Compound & Space group & expt. & Theory & Calculated band gap [eV] \\
\hline
KTaSeF$_{4}$ & Cmc2$_{1}$ & - & hybrid DFT (HSE06) & 4.33 \\
LiBO$_{2}$ & I-42m & LiBO2 (P21/c): optical gap = 7.56 eV (vacuum-UV transmission cutoff) & r²SCAN+rVV10 & 4.98 \\
ZrWMoO$_{8}$ & P3m1 & - & hybrid DFT (HSE06) & 4.77 \\
AgPbSeF & P4/nmm & - & r²SCAN+rVV10 & 1.54 \\
K$_{3}$SbSe$_{4}$ & I-43m & - & G0W0 with spin-orbit coupling & 3.11 \\
NaLi$_{2}$AgSe$_{2}$ & Ibam & - & hybrid DFT (HSE06) & 3.10 \\
TiNbSbO$_{6}$ & P-1 & - & hybrid DFT (HSE06) & 3.44 \\
Al$_{4}$Sb$_{2}$O$_{9}$ & P-3c1 & - & hybrid DFT (HSE06) & 4.40 \\
rhombohedral BaCeO3 & R-3c & BaCeO3 (Pnma): optical gap = 3.1 eV (powder, onset of absorption edge, air-annealed, optical transmission) & DD-r²SCANH with spin-orbit coupling & 4.41 \\
Ra2GaPN4 & I-4 & - & hybrid DFT (HSE06) & 3.67 \\
calcite-type InBO$_{3}$ & - & band gap = 5.4 eV (powder) & B3LYP & 4.74 \\
Na2BaH3I & I4mm & - & rev-vdW-DF2 & 3.13 \\